Calculated properties

According to GGA-PBE, AuRuC2O6 (R-3) has an electronic DOS in a window of about ±0.2 eV centered on the Fermi energy of 0.465 states/eV per atom, a spin polarization around the Fermi energy of -81.65 % and a maximum site-projected spin moment of 0.482 μ_B.
At the DFT-LDA level, InSbTe$_3$ (R3m, #160) (remark: doubtful) shows an electronic DOS in a window of about ±0.2 eV centered on the Fermi energy of 0.176 states/eV per atom.
According to vdW-DF-C09, ordered CuS$_{0.8}$Se$_{0.2}$ (R3m, #160) has an electronic DOS in a window of about ±0.2 eV centered on the Fermi energy of 0.791 states/eV per atom.
According to GGA-PBEsol, BaNbMnSb$_2$ (I$\bar{4}$m2, #119) has an electronic DOS in a window of about ±0.2 eV centered on the Fermi energy of 0.572 states/eV per atom, a spin polarization around the Fermi energy of -29.37 % and a maximum site-projected spin moment of 3.007 μ_B.
At the PBE+D3(BJ) level, ReSeTe (P$\bar{3}$m1, #164) shows an electronic DOS in a window of about ±0.2 eV centered on the Fermi energy of 0.759 states/eV per atom, a shear modulus (VRH average) of 21.95 GPa, a Hill-averaged Young's modulus of 56.35 GPa, an elastic constant C$_{11}$ of 85.57 GPa, an elastic constant C$_{12}$ of 3.60 GPa and an elastic constant C$_{13}$ of 37.16 GPa.
At the vdW-DF-cx level, TaW$_4$ (Fmmm, #69) shows an electronic DOS in a window of about ±0.2 eV centered on the Fermi energy of 0.407 states/eV per atom.
According to GGA-PBEsol, NiAg (Cmmm) (remark: doubtful) has an electronic DOS in a window of about ±0.2 eV centered on the Fermi energy of 1.014 states/eV per atom and a spin polarization around the Fermi energy of -41.76 %.
According to GGA-PBEsol, AlNi (C2/m, #12) (fixed AlCu cell) has an electronic DOS in a window of about ±0.2 eV centered on the Fermi energy of 0.442 states/eV per atom and a mean Fermi speed of 5.071 10⁵ m/s.
According to PBE+D3(BJ), MoReS$_4$ (P$\bar{6}$m2, #187) has an electronic DOS in a window of about ±0.2 eV centered on the Fermi energy of 0.566 states/eV per atom.
Experimentally, unstrained LaFeO3 (orthorhombic perovskite, Pnma) has an ordered moment of 4.6 μB (for Fe). At the DFT-LDA level, LaFeO$_3$ (Pm$\bar{3}$m, #221) (fixed LaAlO$_3$ cell) shows an electronic DOS in a window of about ±0.2 eV centered on the Fermi energy of 0.434 states/eV per atom, a spin polarization around the Fermi energy of -62.65 % and a maximum site-projected spin moment of 2.464 μ_B.
At the GGA-PBEsol level, TiNbNi3Al3 (R3m) shows an electronic DOS in a window of about ±0.2 eV centered on the Fermi energy of 0.349 states/eV per atom.
According to GGA-PBEsol, Al$_2$B$_2$N$_3$Sb (Amm2, #38) (under an applied pressure of 2 GPa) has an electronic DOS in a window of about ±0.2 eV centered on the Fermi energy of 0.165 states/eV per atom.
According to GGA-PBEsol, Hf$_5$O$_4$N (R$\bar{3}$m, #166) has an electronic DOS in a window of about ±0.2 eV centered on the Fermi energy of 0.398 states/eV per atom.
At the r²SCAN level, ZrNbC2 (R-3m) shows an electronic DOS in a window of about ±0.2 eV centered on the Fermi energy of 0.268 states/eV per atom.
According to GGA-PBE, Co$_4$GeTi (P$\bar{6}$m2, #187) (under an applied pressure of 10 GPa) has an electronic DOS in a window of about ±0.2 eV centered on the Fermi energy of 0.982 states/eV per atom.
At the GGA-PBEsol level, BiPd (P63/mmc) shows an electronic DOS in a window of about ±0.2 eV centered on the Fermi energy of 0.478 states/eV per atom and a mean Fermi speed of 8.554 10⁵ m/s.
According to PBE+D3(BJ), MoVS2Se2 (P-6m2) (+1.5% biaxial strain in the (0001) plane) has an electronic DOS in a window of about ±0.2 eV centered on the Fermi energy of 0.403 states/eV per atom, a spin polarization around the Fermi energy of -54.11 %, a maximum site-projected spin moment of 0.659 μ_B, a strain energy of 5.267 meV/atom and a mean biaxial stress (tension positive) of 3.233 GPa.
According to GGA-PBE, MgPd$_3$ (Cmmm, #65) (-2.4% uniaxial strain parallel to [001]) (remark: doubtful: the average over energy may be far from the value at the Fermi level itself, and can even change the other way) has an electronic DOS in a window of about ±0.2 eV centered on the Fermi energy of 0.722 states/eV per atom and a mean Fermi speed of 4.071 10⁵ m/s.
According to GGA-PBE, TiNbMo$_2$ (Imm2, #44) ((001) plane strained biaxially by -2.25%) has an electronic DOS in a window of about ±0.2 eV centered on the Fermi energy of 0.772 states/eV per atom, a strain energy of 16.06 meV/atom and a mean biaxial stress (tension positive) of -7.553 GPa.
At the LDA+SOC level, TaWAs$_2$ (Pmm2, #25) ((100) plane strained biaxially by -2.4%) shows an electronic DOS in a window of about ±0.2 eV centered on the Fermi energy of 0.395 states/eV per atom and a mean Fermi speed of 4.060 10⁵ m/s.
At the LAK level, Fe2Co3Ni3 (P4mm) shows an electronic DOS in a window of about ±0.2 eV centered on the Fermi energy of 0.616 states/eV per atom, a spin polarization around the Fermi energy of -61.89 % and a maximum site-projected spin moment of 3.192 μ_B.
At the PBE+rVV10L level, TaCu (P4/mmm, #123) shows an electronic DOS in a window of about ±0.2 eV centered on the Fermi energy of 0.881 states/eV per atom, a shear modulus (VRH average) of 55.86 GPa, a Hill-averaged Young's modulus of 152.0 GPa, an elastic constant C$_{11}$ of 242.9 GPa, an elastic constant C$_{12}$ of 164.3 GPa and an elastic constant C$_{13}$ of 145.2 GPa.
According to PW91, GaAlTe$_3$ (C2/m, #12) (remark: doubtful) has an electronic DOS in a window of about ±0.2 eV centered on the Fermi energy of 0.127 states/eV per atom.
At the GGA-PBEsol level, IrAg$_3$ (Cmmm, #65) (under an applied pressure of 4 GPa) shows an electronic DOS in a window of about ±0.2 eV centered on the Fermi energy of 0.578 states/eV per atom and a mean Fermi speed of 5.518 10⁵ m/s.
According to r²SCAN, NiCu$_2$Ag (P4/mmm, #123) (remark: doubtful) has an electronic DOS in a window of about ±0.2 eV centered on the Fermi energy of 0.466 states/eV per atom and a mean Fermi speed of 5.489 10⁵ m/s.
According to r²SCAN, MoAlB MAB phase (Cmcm, #63) (under an applied pressure of 15 GPa) has an electronic DOS in a window of about ±0.2 eV centered on the Fermi energy of 0.203 states/eV per atom.
According to GGA-PBEsol, a sheet of TaSe$_2$ (-1.5% uniaxial strain along the shortest lattice vector) has an electronic DOS in a window of about ±0.2 eV centered on the Fermi energy of 0.789 states/eV per atom, a strain energy of 2.549 meV/atom and a σ$_{2D}$ (uniaxial, tensile positive) of -1.489 N/m.
At the revTPSS level, Si4GeSn3 (Cmm2) (+1.6% biaxial strain in the (001) plane) shows an electronic DOS in a window of about ±0.2 eV centered on the Fermi energy of 0.031 states/eV per atom, a strain energy of 4.226 meV/atom and a mean biaxial stress (tension positive) of 1.618 GPa.
At the DFT-LDA level, B2 YZn (Pm$\bar{3}$m, #221) ((111) plane strained biaxially by -2%) shows an electronic DOS in a window of about ±0.2 eV centered on the Fermi energy of 1.152 states/eV per atom, a mean Fermi speed of 2.770 10⁵ m/s, a strain energy of 7.266 meV/atom and a mean biaxial stress (tension positive) of -3.076 GPa.
According to GGA-PBE, Ba$_2$ZrRuO$_6$ (C2/m, #12) (remark: doubtful) has an electronic DOS in a window of about ±0.2 eV centered on the Fermi energy of 0.182 states/eV per atom and a spin polarization around the Fermi energy of -45.22 %.
Experimentally, unstrained FeAl (Pm-3m) has an ordered moment of 0 μB (for Fe). According to DFT-LDA, B2 FeAl (ε$_{biax}$ = +1.6% in the (001) plane, all other strains zero) has an electronic DOS in a window of about ±0.2 eV centered on the Fermi energy of 1.058 states/eV per atom, a mean Fermi speed of 3.174 10⁵ m/s, a spin polarization around the Fermi energy of -75.20 %, a maximum site-projected spin moment of 0.771 μ_B, a strain energy of 8.134 meV/atom and a mean biaxial stress (tension positive) of 6.740 GPa.
According to PBE+rVV10L, GaInNAs (R3m, #160) (under an applied pressure of 1 GPa) has an electronic DOS in a window of about ±0.2 eV centered on the Fermi energy of 0.241 states/eV per atom.